{"formula": "SrB2O(OH)6·2H2O", "sg": "P-1", "xc": "hybrid DFT (HSE06)", "theoretical lowest direct bandgap [eV]": 7.18, "theoretical band gap in the presence of spin-orbit coupling [eV]": 7.10}
{"formula": "Ba2BiFeO6", "sg": "Fm-3m", "xc": "hybrid DFT (HSE06)", "theoretical band-gap energy [eV]": 1.12}
{"formula": "Mo2CrPd8", "sg": "C2/m", "xc": "DFT (r2SCAN)", "Mo 4d projected DOS at the Fermi level (states/eV per Mo atom)": 1.29, "Cr 3d projected DOS at the Fermi level (states/eV per Cr atom)": 0.88, "Pd 4d projected DOS at the Fermi level (states/eV per Pd atom)": 0.49}
{"formula": "EuCrPoO6", "sg": "P-31c", "xc": "DFT (r2SCAN)", "magnetization M [μ_B/atom]": 0.00}
{"formula": "Y2Ir2Zn", "sg": "Immm", "xc": "DFT (r2SCAN)", "DOS at the Fermi level (SOC included) [per eV per atom]": 0.47, "cohesive energy with SOC [eV per atom]": 5.31}
{"formula": "AmIBr", "sg": "Pnma", "xc": "r²SCAN+rVV10", "NV (300 K) [cm⁻³]": 1.3e+21, "energy separation to the next valence band of the same spin [eV]": 0.00, "separation of the valence-band edges of the two spin channels [eV]": 2.45}
{"formula": "FeNi2PtN", "sg": "P4/mmm", "xc": "DFT (r2SCAN)", "N 2p orbital occupancy per atom": 4.4, "EF-referenced center of mass of the occupied N 2p partial DOS [eV]": -6.45}
{"formula": "Gd2YMg3AuGa2", "sg": "Amm2", "xc": "DFT (r2SCAN)", "Au 5d orbital occupancy per atom": 9.7, "EF-referenced center of mass of the occupied Au 5d partial DOS [eV]": -5.01, "Ga 4s orbital occupancy per atom": 1.3, "EF-referenced center of mass of the occupied Ga 4s partial DOS [eV]": -6.06, "Ga 4p orbital occupancy per atom": 2.9, "EF-referenced center of mass of the occupied Ga 4p partial DOS [eV]": -1.46}
{"formula": "SrZn(AsO4)(OH)", "sg": "P2_12_12_1", "xc": "DFT (r2SCAN)", "formation energy from the elements [eV per atom]": -1.98}
{"formula": "Mg2SnN", "sg": "R-3m", "xc": "DFT (r2SCAN)", "plasma energy [eV]": 5.94, "RMS Fermi velocity [×10⁵ m/s]": 9.43, "figure of merit ρ0λ [×10⁻¹⁶ Ω m²]": 15.6, "minimum plasma frequency [eV]": 2.41, "largest principal plasma frequency [eV]": 7.07, "best-axis ρλ [×10⁻¹⁶ Ω m²]": 11.8}
{"formula": "monoclinic TlReO4", "xc": "r²SCAN with spin–orbit coupling", "valence-band spin-splitting energy [meV]": 0.00, "valence-band spin-splitting constant [eV Å]": 0.00, "CB spin splitting [meV]": 0.00, "conduction-band spin-splitting constant α [eV Å]": 0.00}
{"formula": "struvite-type TlMgPO4·6H2O", "xc": "r²SCAN+rVV10", "theoretical lowest direct bandgap [eV]": 5.12, "theoretical band gap in the presence of spin-orbit coupling [eV]": 4.66}
{"formula": "TiCoCu", "sg": "I4mm", "xc": "DFT (r2SCAN)", "volume [Å³ per atom]": 12.7}
{"formula": "Rb2KPaS4", "sg": "P2/m", "xc": "r²SCAN with spin–orbit coupling", "valence-band spin-splitting energy [meV]": 0.00, "valence-band spin-splitting constant [eV Å]": 0.00, "CB spin splitting [meV]": 0.00, "conduction-band spin-splitting constant α [eV Å]": 0.00}
{"formula": "AlAsS3", "sg": "C2/m", "xc": "r²SCAN+rVV10", "energy separation ΔE to the next valence band [eV]": 0.02}
{"formula": "NiH2P2O6·6H2O", "sg": "P2_1/c", "xc": "r²SCAN+U+rVV10", "volume [Å³ per atom]": 8.7, "experiment": "volume 9.17 Å³/atom (223 K, diffraction)"}